ZnTe, -1.2% biaxial strain in the (001) plane | Stillinger-Weber (force field) | lowest Γ-point phonon frequency excluding acoustic modes (imaginary reported as negative) 280.4 cm⁻¹
Cs2CuAsI6 in Fm-3m | PBEsol | computed energy band gap 0.0 eV
Pt2VSe6 in C2/m | PBE+rVV10L | average DOS within approximately ±0.2 eV of the Fermi level 0.461 states/eV per atom | spin polarisation near the Fermi level 65.59 % | maximum local spin moment 1.463 μ_B
Zn5S3SeTe in Imm2, -0.5% biaxial strain in the (001) plane | LAK | E(ε) − E(0) 0.395 meV per atom | average in-plane stress (tensile positive) -0.430 GPa
tetragonal TiBaO3, +2.4% biaxial strain in the (100) plane, other dimensions held | rigid-ion Morse (force field) (remark: doubtful; without LO-TO splitting) | maximum zone-center phonon frequency (no LO-TO splitting) 612 cm⁻¹ [experiment: unstrained TiBaO3 (tetragonal perovskite, P4mm): highest zone-centre phonon 520 cm⁻¹ (powder, 300 K, Raman spectroscopy)]
Cr3AlN in Pm-3m, on the lattice of Cr3GaN | MACE-MPA-0 (machine-learned potential) | bulk modulus 236 GPa
Sn2GeSi3N8 in Pm, -1.2% uniaxial strain along [001] | PBE | computed minimum direct band gap 1.891 eV
CoNbSi in P-62m | LDA | average DOS within approximately ±0.2 eV of the Fermi level 0.841 states/eV per atom
protoenstatite (MgSiO3) | MACE-MPA-0 (machine-learned potential) | volume per atom 11 Å3/atom [experiment: volume 10.75 Å³/atom (diffraction)]
B2 AlNi, at 4.5 GPa | PBEsol | volume per atom 11 Å3/atom [experiment: AlNi (Pm-3m) at ambient pressure: volume 11.96 Å³/atom (diffraction)]
WZrK2S6 in P4/mmm | PET-MAD-S 1.6 (machine-learned potential) | volume per atom 23 Å3/atom
GeO2 in Pccn | r2SCAN | formation enthalpy -1.7 eV per atom [experiment: GeO2 (phase not stated): formation enthalpy -580 kJ/mol (298 K)]
NiN6H12O4 in C2/m | HSE03 | maximum local spin moment 1.632 μ_B
CeAuSn in P63mc, +1% uniaxial strain along [0001] | PBEsol | strain averaged over the two transverse directions -0.239 %
Nb2Ti3N5 in Immm, -1% biaxial strain in the (001) plane | r2SCAN (remark: doubtful) | E(ε) − E(0) 3.478 meV per atom
TiTaN2 in P3m1 | PBEsol | average DOS within approximately ±0.2 eV of the Fermi level 0.705 states/eV per atom | ⟨vF⟩ 2.799 10⁵ m/s
GaInAsP in Pmm2 | PBE | formation enthalpy -0.3 eV per atom
Zn4Mn3Re in P4/mmm | PBE | magnetic moment 1.2 Bohr magnetons per atom
ReTiSe4 in P-6m2 | rev-vdW-DF2 | lattice parameter along the a axis 3.429 angstrom | lattice constant c 12.41 angstrom | mass per unit volume 7.227 g/cc | average distance from each atom to its closest neighbor 2.546 angstrom
Co3Au in Pm-3m | PBEsol | bulk modulus 213 GPa
ZnAl2Se4 in I-4, -3% uniaxial strain along [001] | PBE | lattice parameter along the a axis 5.689 angstrom | lattice constant c 10.65 angstrom | mass per unit volume 4.192 g/cc | average distance from each atom to its closest neighbor 2.428 angstrom | shortest bond length from Al to its first coordination sphere 2.415 angstrom | maximum first-shell bond length around aluminum 2.425 angstrom [experiment: unstrained ZnAl2Se4 (I-4): a = 5.556, c = 10.889 Å (X-ray diffraction), density 4.37 g/cm³ (direct experimental density, not x-ray)]
FeMgO3 in R-3, -2% uniaxial strain along [0001] | PBEsol | average DOS within approximately ±0.2 eV of the Fermi level 0.547 states/eV per atom | spin polarisation near the Fermi level -100 % | maximum local spin moment 1.579 μ_B | E(ε) − E(0) 2.524 meV per atom | uniaxial stress (tension positive) -4.312 GPa
MnTe, two-dimensional crystal | LDA (VWN) | magnetic moment 0.7 Bohr magnetons per atom
HfO2 in P4_2/nmc, at 12 GPa | LDA | lowest Γ-point phonon frequency excluding acoustic modes (imaginary reported as negative) 121.8 cm⁻¹
Cu4Ni2Co in Imm2 | MACE-MPA-0 (machine-learned potential) | Voigt–Reuss–Hill shear modulus 65.85 GPa | Young's modulus (Voigt–Reuss–Hill average) 172.9 GPa | ν (Hill average) 0.313 | polycrystalline P-wave velocity 5.217 km s⁻¹ | S-wave velocity of the polycrystalline material 2.723 km s⁻¹ | Debye temperature derived from elastic moduli 401.9 K
MnSr2Si2O7 in P-42_1m | PBE+U | lattice parameter along the a axis 8.227 angstrom | lattice constant c 5.228 angstrom [experiment: a = 8.132, c = 5.159 Å (293 K, diffraction)]
NbMoS4, sheet, +3% uniaxial strain in its plane, at right angles to a shortest lattice vector, other dimensions held | PW91 | vacuum work function 6.1 eV
WCdMg2Te6 in Imm2 | SCAN (remark: doubtful) | average DOS within approximately ±0.2 eV of the Fermi level 0.154 states/eV per atom
MoWN3F3 in Cm, -1.2% biaxial strain in the (100) plane | PET-OMat-S (machine-learned potential) | E(ε) − E(0) 3.098 meV per atom | average in-plane stress (tensile positive) -2.764 GPa
NbPF in Cmmm | PBEsol | lattice parameter along the a axis 7.689 angstrom | b-axis length 9.213 angstrom | lattice constant c 2.700 angstrom | mass per unit volume 4.962 g/cc | average distance from each atom to its closest neighbor 2.271 angstrom
ZrTi3Si3Ge in Pm, +1.6% biaxial strain in the (001) plane, other dimensions held | PBEsol | average DOS within approximately ±0.2 eV of the Fermi level 0.305 states/eV per atom | E(ε) − E(0) 8.391 meV per atom | average in-plane stress (tensile positive) 5.351 GPa
R-Nb2O5 | HSE06@PBE | computed energy band gap 4.1 eV [experiment: Nb2O5 (amorphous): band gap 3.4 eV]